Computed values

- tetragonal BaMn₂Ge₂ (space group I4/mmm), AFM, alternating (100) planes: DFT-r2SCAN density of electronic states g(E) within roughly 0.4 eV on either side of the Fermi level 0.451 states/eV per atom, max. atomic spin moment m_s 3.843 Bohr magnetons [measured: BaMn2Ge2 (I4/mmm): ordered moment 3.6 μB (for Mn, 2 K, neutron diffraction)]
- Zr2Nb2AlGa (space group P4/nmm): v2-sregTM density of electronic states g(E) within roughly 0.4 eV on either side of the Fermi level 0.856 states/eV per atom
- monoclinic C₁₀H₄Bi₂S₂ (space group P2₁/c), (001) biaxial strain, ε = +1%: SG4 density of electronic states g(E) within roughly 0.4 eV on either side of the Fermi level 0.099 states/eV per atom
- orthorhombic Cu₈GaGe₂ (space group Immm): DFT-HSE06 density of electronic states g(E) within roughly 0.4 eV on either side of the Fermi level 0.222 states/eV per atom
- triclinic MgY₂Zn₂Cd₂ (space group P1̄), ordered, space group P1̄, 43% unlike pairs: DFT-HSE06 density of electronic states g(E) within roughly 0.4 eV on either side of the Fermi level 0.480 states/eV per atom
- hexagonal ZnZr₃C₂ (space group P6₃/mmc): DFT-r2SCAN density of electronic states g(E) within roughly 0.4 eV on either side of the Fermi level 0.490 states/eV per atom
- tetragonal HfZrTi₂Pd₄Cu₄Ga₄ (space group I4̄2m), under an applied pressure of 2.5 GPa: OFR2 density of electronic states g(E) within roughly 0.4 eV on either side of the Fermi level 0.425 states/eV per atom
- orthorhombic Sr₁₂Ag₂InGa (space group Cmmm): DFT-r2SCAN density of electronic states g(E) within roughly 0.4 eV on either side of the Fermi level 0.891 states/eV per atom
- orthorhombic Ru₃Pd₃Al₅Sn (space group Cmm2), (001) biaxial strain, ε = -0.5%: DFT-r2SCAN density of electronic states g(E) within roughly 0.4 eV on either side of the Fermi level 0.233 states/eV per atom, E_strained − E_unstrained 0.764 meV/atom, avg. in-plane stress (+ = tension) -1.695 GPa
- Sn7Pb2Si5 (space group R3m): BEEF-vdW density of electronic states g(E) within roughly 0.4 eV on either side of the Fermi level 0.174 states/eV per atom
- trigonal Nb₃Si₅C₆Ge₂ (space group P3m1): rev-vdW-DF2 density of electronic states g(E) within roughly 0.4 eV on either side of the Fermi level 0.338 states/eV per atom
- copper molybdate-III (space group P1̄), (001) biaxial strain, ε = -1%: AM05 density of electronic states g(E) within roughly 0.4 eV on either side of the Fermi level 0.409 states/eV per atom, max. atomic spin moment m_s 0.001 Bohr magnetons
- monoclinic TaNb₂Co₂Al₇ (space group Cm): rMS-RPBEl density of electronic states g(E) within roughly 0.4 eV on either side of the Fermi level 0.628 states/eV per atom
- tetragonal BaCaCuZn₄Ge₃ (space group P4̄m2), (001) plane strained biaxially by +3%, remaining dimensions unchanged: DFT-r2SCAN density of electronic states g(E) within roughly 0.4 eV on either side of the Fermi level 0.327 states/eV per atom, E_strained − E_unstrained 14.35 meV/atom, avg. in-plane stress (+ = tension) 3.589 GPa
- ReMo3S7Se (space group P3m1): HSE06+D3(BJ) density of electronic states g(E) within roughly 0.4 eV on either side of the Fermi level 0.205 states/eV per atom, spin polarisation in the vicinity of the Fermi level 39.65 %, max. atomic spin moment m_s 0.648 Bohr magnetons
- orthorhombic TaNb₂MoW₁₂ (space group Fmmm), under an applied pressure of 4 GPa: DFT-HSE06 density of electronic states g(E) within roughly 0.4 eV on either side of the Fermi level 0.328 states/eV per atom
- trigonal Ni₂Cu₇Sn₃ (space group P3m1), under an applied pressure of 5 GPa: DFT-PBEsol density of electronic states g(E) within roughly 0.4 eV on either side of the Fermi level 0.307 states/eV per atom
- trigonal Nb₂SSeTe₂ (space group P3m1), ordered, space group P3m1, 8% unlike pairs: rev-vdW-DF2 density of electronic states g(E) within roughly 0.4 eV on either side of the Fermi level 0.729 states/eV per atom
- orthorhombic BeZnSi₂P₄ (space group Ama2): DFT-PBEsol density of electronic states g(E) within roughly 0.4 eV on either side of the Fermi level 0.080 states/eV per atom, energy per atom referenced to the I4̄ atomic arrangement 65.66 meV/atom
- Lu9Al3O2 (space group P-3m1): BEEF-vdW density of electronic states g(E) within roughly 0.4 eV on either side of the Fermi level 0.709 states/eV per atom
- trigonal Nb₂CN (space group P3̄m1): DFT-PBEsol density of electronic states g(E) within roughly 0.4 eV on either side of the Fermi level 0.396 states/eV per atom
- Al3Se3S (space group R-3m): DFT (LDA) density of electronic states g(E) within roughly 0.4 eV on either side of the Fermi level 0.260 states/eV per atom
- Mn2Pd3 (space group I4/mmm), spins up-up-down: DFT-r2SCAN density of electronic states g(E) within roughly 0.4 eV on either side of the Fermi level 0.373 states/eV per atom, spin polarisation in the vicinity of the Fermi level -3.89 %, max. atomic spin moment m_s 4.171 Bohr magnetons, relative total energy (ferromagnetic start = 0) -33.46 meV per Mn atom [measured: Mn0.80Pd1.20 (alloy, CuAuI type, P4/mmm): ordered moment 4.2 μB (for Mn, 298 K, neutron diffraction)]
- monoclinic NbCrW₄CN₅ (space group Pm): DFT-PBEsol density of electronic states g(E) within roughly 0.4 eV on either side of the Fermi level 0.397 states/eV per atom, spin polarisation in the vicinity of the Fermi level 22.22 %, max. atomic spin moment m_s 1.793 Bohr magnetons
- orthorhombic CaNi₂O₃ (space group Pmmn), at the lattice parameters of CaCu₂O₃: DFT-r2SCAN density of electronic states g(E) within roughly 0.4 eV on either side of the Fermi level 0.505 states/eV per atom, spin polarisation in the vicinity of the Fermi level -45.12 %, max. atomic spin moment m_s 0.682 Bohr magnetons
- AgC2Se2O6F6 (space group P-1): PBEsol+D3(BJ) density of electronic states g(E) within roughly 0.4 eV on either side of the Fermi level 0.161 states/eV per atom
- trigonal TaW₃SSe₇ (space group P3m1), -1.5% strain along the [112̄0] axis, no transverse cell relaxation: vdW-DF-cx density of electronic states g(E) within roughly 0.4 eV on either side of the Fermi level 0.202 states/eV per atom
- monoclinic TaW₂ReS₈ (space group Cm), -1% strain applied along the [001] axis: rev-vdW-DF2 density of electronic states g(E) within roughly 0.4 eV on either side of the Fermi level 0.367 states/eV per atom, E_strained − E_unstrained 1.247 meV/atom, σ_uniaxial (tensile > 0) -1.982 GPa
- orthorhombic Hf₂V₂SiGe (space group Fmm2): DFT-PBEsol density of electronic states g(E) within roughly 0.4 eV on either side of the Fermi level 0.575 states/eV per atom, energy per atom referenced to the Cmcm atomic arrangement -2.487 meV/atom
- silicon-V, initialized in the P6/mmm phase: PBEsol+D3 density of electronic states g(E) within roughly 0.4 eV on either side of the Fermi level 0.372 states/eV per atom
- tetragonal BaSrCo₄P₈ (space group P4/mmm), (001) biaxial strain, ε = +3%: TM density of electronic states g(E) within roughly 0.4 eV on either side of the Fermi level 0.543 states/eV per atom
- CrPt3Te8 (space group C2/m): r2SCAN+rVV10 density of electronic states g(E) within roughly 0.4 eV on either side of the Fermi level 0.273 states/eV per atom, spin polarisation in the vicinity of the Fermi level -0.28 %, max. atomic spin moment m_s 3.139 Bohr magnetons